formula & space group & case & method & remark & result & experiment \\
\hline
Rb2LiRhCl6 & P-3m1 & (10-10) surface, 17.9 Å film & PBEsol & - & surface energy per unit area 0.11 J m⁻² & - \\
PbCdTe2 & #166 & (10-10) face, 7.8 Å film & PBE & - & average nearest-neighbour interatomic distance 2.917 angstrom; film thickness measured between the outermost atomic centers 7.838 angstrom; minimum nearest-neighbour distance 2.792 angstrom & - \\
Ba2SrWO6 & #148 & neutral vacant barium site (VBa), 30-atom cell & r2SCAN & - & theoretical largest E_g near the Fermi energy 3.080 eV; theoretical E_gap (HOMO-LUMO) 0.167 eV & - \\
AlGa2As3 & #156 & - & PET-OMat-S (machine-learned potential) & - & E_form -0.38 eV atom⁻¹ & - \\
Hf2Al3 & #43 & neutral vacant aluminum site (VAl) (11-fold site), 30-atom cell & r2SCAN & - & average outward relaxation of the first-neighbor shell around the defect -0.036 angstrom; maximum displacement of a host atom from its unrelaxed position 0.260 angstrom & - \\
black arsenic & - & 2D form, 1 layer & r2SCAN & - & EA 3.81 eV & - \\
CdInAlO4 & #160 & (11-20) face, 5.0 Å film & PBE & - & VBM depth below vacuum 5.48 eV & - \\
orthorhombic palladium monosilicide & - & (100) face, 8.4 Å film & r2SCAN & - & density of states within about 0.2 eV of the Fermi energy 0.340 states/eV per atom & - \\
Ta5NbC3 & #8 & - & MACE-MPA-0 (machine-learned potential) & - & E_form -0.57 eV atom⁻¹ & - \\
W2S3Se & #8 & 2D form, 1 layer & HSE06 & doubtful & EA 3.26 eV & - \\
NaLiH2 & #123 & - & PBEsol & - & volume per atom 11.1 Å3/atom & - \\
manganese diboride & #191 & oxygen on the boron site (OB), 1 in 16 & PBEsol & - & cell length a 2.992 angstrom; unit-cell parameter c 2.894 angstrom; mean distance between the dopant and its 3 nearest neighbours 1.689 angstrom; change in average atomic volume 1.604 % & - \\
NiFe & - & (101) thin film, about 10 Å thick, with Mn for the outermost Fe & PBEsol & - & average nearest-neighbour interatomic distance 2.443 angstrom; distance between the outermost atomic planes 8.313 angstrom & - \\
rock-salt zirconium(III) nitride & #225 & (110) face, 14.5 Å film & SevenNet-l3i5 (machine-learned potential) & - & surface energy per unit area 2.25 J m⁻² & - \\
Cd3Se2Te & #156 & (11-20) face, 9.0 Å film & PBE & - & EA 4.26 eV & - \\
α-TeO2 & P41212 & neutral O vacancy, 24-atom cell, O-rich & PBE & doubtful: it includes the strain energy of another functional's geometry & formation energy E_f 2.47 eV & - \\
BaSn5 & #191 & - & rVV10 & - & theoretical energy band gap 0.00 eV & band gap 0 eV (a metal, no gap) \\
rhombohedral lanthanum oxide fluoride & #166 & neutral vacant lanthanum site (VLa), 24-atom cell & r2SCAN & - & average outward relaxation of the first-neighbor shell around the defect 0.148 angstrom; maximum displacement of a host atom from its unrelaxed position 0.252 angstrom & - \\
Mg2CdZnO4 & #25 & bismuth on the zinc site (BiZn), 1 in 4 & r²SCAN+D4 & doubtful: it includes the strain energy of another functional's geometry & ΔE_sub 3.58 eV & - \\
In2GaAlS6 & #146 & - & r2SCAN & - & m_e* 0.14 m_0 & - \\
HfSn2S6 & #12 & - & LDA & - & theoretical min. direct gap 0.602 eV & - \\
beta-caesium chloride & - & (110) face, 9.8 Å film & HSE06 & - & EA 1.04 eV & - \\
cadmium monoxide & #216 & (110) face, 7.3 Å film & MACE-MPA-0 (machine-learned potential) & - & surface energy per unit area 0.71 J m⁻² & CdO (Fm-3m): mean surface energy 0.5 J/m² (rough surface enthalpy from heat of dissolution of powder, heat of solution calorimetry) \\
MgZnO2 & #8 & neutral vacant oxygen site (VO) (next to 1 Mg and 3 Zn), under -2% of biaxial strain in the (10-10) plane, 32-atom cell, from the pure elements & PBE & - & formation energy E_f 4.04 eV & - \\